Simulation summary

VCo3Al2 intermetallic (space group P4/mmm), fixed ZrCo3Al2 cell; r²SCAN; magnetization M: 0.4 μ_B/atom
B20 PtAl (space group P2_13); SCAN; DOS near EF (about ±0.2 eV): 0.185 states/eV per atom
Cd7S4Te2Se (space group Imm2); r²SCAN; calculated band gap Eg: 0.9 eV
magnesium cadmium zinc oxide Mg4CdZnO6 (space group P-3m1); r²SCAN; effective mass of electrons: 0.45 m₀
Ba2SrCd2 (space group P-3m1); MACE-MPA-0 (machine-learned potential); enthalpy of formation: -0.2 eV per atom
aluminum arsenide AlAs, [110] axis strained uniaxially by -3%; r²SCAN; ρ: 3.759 g/cc; average distance from each atom to its closest neighbor: 2.436 angstrom; shortest bond length from As to its first coordination sphere: 2.436 angstrom; largest As–ligand distance in the first coordination shell: 2.456 angstrom; average lateral strain: 0.709 % [experiment: unstrained AlAs (zincblende, F-43m): density = 3.76 g/cm³]
Y3RhAl3Sn2 intermetallic (space group P-62m); PBEsol; minimum optical phonon frequency ω_min at the Γ point (imaginary modes negative): 108.6 1/cm; phonon-limited in-plane resistivity ρab at 300 K: 32.75 uOhm cm; phonon-induced electrical resistivity in the c direction at 300 K: 30.11 uOhm cm; λ: 0.221; 300 K electron mean free path: 10.10 nm
Al4PAs2Sb (space group R3m), at 6 GPa; r²SCAN; relative change in volume ΔV/V0: -6.895 %
Hf3Sn intermetallic (space group Pm-3m); AM05; volume per atom: 21 Å3/atom
Cd2Be2S3Se (space group Amm2), at 7.5 GPa; CAM-B3LYP; calculated min. direct gap: 5.524 eV
Ni2CuAl (space group Fmmm); r²SCAN; unit-cell parameter a: 5.284 angstrom; b: 5.287 angstrom; c-axis length: 6.443 angstrom; ρ: 7.673 g/cc; average distance from each atom to its closest neighbor: 2.467 angstrom; average distance d_avg from Cu to the 12 nearest atoms: 2.526 angstrom
sodium silver gold carbide Na3Ag2AuC6 (space group C2/m); PET-MAD-S 1.6 (machine-learned potential); volume per atom: 18 Å3/atom
Ba2TaNO3 (space group Cmcm); HSE06; volume per atom: 16 Å3/atom
rubidium tin hydride RbSnH2 (space group C2); N12-SX; effective mass of electrons: 0.43 m₀
Cu2ZrAs2 (space group P-3m1); SOGGA11; enthalpy of formation: -0.7 eV per atom
AgLiHgSiS4 (space group I-4); Hartree-Fock+SOC; elastic stiffness coefficient c33: 56.75 GPa; elastic stiffness coefficient c44: 22.87 GPa; ν (Hill average): 0.298; vL (polycrystal): 4.176 km/s; vt (polycrystal): 2.241 km/s; θD from the mean sound velocity: 259.9 K
In2GaAlN4 (space group R3m); PBEsol+D3; enthalpy of formation: -0.6 eV per atom
InAl5AsSb5 (space group P3m1); r²SCAN (remark: without LO-TO splitting); highest optical phonon frequency at Γ: 360 1/cm
CsCoS2 (space group Immm), -1.2% uniaxial strain along [001]; PBEsol; magnetization M: 0.1 μ_B/atom
strontium zinc phosphide SrZn2P4 (space group I4/mmm); PBEsol (remark: without LO-TO splitting); highest optical phonon frequency at Γ: 404 1/cm
Sn3SSe5 (space group R3), +1.2% shear, axes [1-100] and [11-20]; evGW0@r²SCAN; calculated band gap Eg: 1.5 eV [experiment: unstrained Sn3SSe5 (alloy, P-3m1): optical gap = 1.41 eV (300 K, piezoreflectance)]
PtZnSi4N4 (space group P42/mcm); HSE06; ρ: 2.414 g/cc; average distance from each atom to its closest neighbor: 1.659 angstrom; unit-cell parameter a: 6.346 angstrom; c-axis length: 14.65 angstrom; average distance from the Si site to the atoms in its nearest-neighbour shell: 1.540 angstrom
Ti2TaMoNb2C6 (space group C2); HSE06; DOS near EF (about ±0.4 eV): 0.255 states/eV per atom; highest phonon frequency at q = 0 for the cell used in the calculation: 737.4 1/cm
yttrium indium bismuth oxide Y2InBiO7 (space group Ama2); SevenNet-0 (machine-learned potential); θD from the mean sound velocity: 410.3 K
Ge3Si6C (space group Cm), under uniaxial strain of +3% in the [001] direction, other dimensions fixed; HISS; calculated band gap Eg: 0.9 eV
Rb5KO2Te (space group P4/mmm); HSE06; calculated band gap Eg: 1.2 eV
PbSi8C (space group R3m); PET-OMat-S (machine-learned potential); elastic stiffness coefficient c44: 30.12 GPa; ν (Hill average): 0.332; vL (polycrystal): 5.564 km/s; vt (polycrystal): 2.791 km/s; θD from the mean sound velocity: 343.9 K
Sc3AsS2 (space group Immm); SevenNet-0 (machine-learned potential); bulk modulus B: 81 GPa
gallium aluminum nitride Ga3AlN4 (space group P-43m), +2.4% biaxial strain parallel to (001), zero out-of-plane strain; revTPSS; calculated min. direct gap: 1.833 eV [experiment: Ga3AlN4 (alloy, P63mc): band gap = 3.95 eV (film, 106 nm, 300 K, spectroscopic ellipsometry)]
lead chromium fluoride PbCrF6 (space group R-3), fixed CaCrF6 cell; SevenNet-0 (machine-learned potential) (remark: without LO-TO splitting); highest optical phonon frequency at Γ: 424 1/cm
BaPd2P2 (space group I4/mmm); MACE-MPA-0 (machine-learned potential); bulk modulus B: 63 GPa
YScRuAg intermetallic (space group P4mm); PBEsol; DOS near EF (about ±0.2 eV): 0.603 states/eV per atom; average band velocity magnitude at EF: 4.429 10⁵ m/s; Hill-averaged shear modulus GH: 40.89 GPa; VRH Young's modulus: 108.2 GPa; elastic stiffness coefficient c11: 180.9 GPa; elastic stiffness coefficient c12: 60.48 GPa